VWS2Se2 (No. 156) was studied in PBEsol+SOC, where its net magnetic moment μ equals 0.13 μ_B/atom.
Within vdW-DF, gamma-dinickel orthosilicate is found to have a net magnetic moment μ of 0.57 μ_B/atom.
CoKO2 (No. 129) (under biaxial strain of +2% in the (001) plane, other dimensions fixed) was studied in LDA+U (remark: not the ground state), where its net magnetic moment μ equals 1.00 μ_B/atom.
MoV2TaO6 (No. 146) (5 GPa) was studied in HSE06 (remark: doubtful), where its net magnetic moment μ equals 0.30 μ_B/atom.
Measurements on BiFeO3 (perovskite) find a saturation moment per atom of 0.01 μB (in a saturating field, 5 K, weak ferromagnetism of canted antiferromagnet, epitaxial film, SQUID magnetometry). Within WC, bismuth iron oxide (BiFeO3) (No. 167) is found to have a net magnetic moment μ of 0.76 μ_B/atom.
As measured, SnFeCo2 (Fm-3m) has a saturation moment per atom of 1.295 μB (film, 5 K, magnetometry). Heusler SnFeCo2 was studied in r2SCAN+rVV10, where its net magnetic moment μ equals 1.50 μ_B/atom.
IrNi4 (I4/m) was studied in PBEsol, where its net magnetic moment μ equals 0.27 μ_B/atom.
BaSrLaRuO6 (R3) (+3% uniaxial strain along [11-20]) was studied in r²SCAN (remark: not the ground state), where its net magnetic moment μ equals 0.30 μ_B/atom.
Within HSE06, PtGdCdGe2 (No. 119) is found to have a net magnetic moment μ of 1.42 μ_B/atom.
Mn2TiO6 (No. 162) was studied in r²SCAN (remark: not the ground state), where its net magnetic moment μ equals 0.67 μ_B/atom.
AlNi2AgO4 (No. 121) (biaxially strained by +1.2% in the (110) plane) was studied in PBEsol+U, where its net magnetic moment μ equals 0.50 μ_B/atom.
Nb2FeSr3O9 (No. 164) was studied in MS0, where its net magnetic moment μ equals 0.00 μ_B/atom.